Within r2SCAN-L, FeAu3 (Pmmn) (on the lattice of TaAu3) is found to have a density of states N(E) averaged over approximately E_F ± 0.2 eV of 0.576 states/eV per atom, a spin polarization P close to the Fermi level of -51.86 % and a maximum site-projected spin moment of 3.180 Bohr magnetons. In the lab, unstrained FeAu3 (alloy, Fm-3m) shows an ordered moment of 3 μB (for Fe, SQUID magnetometry).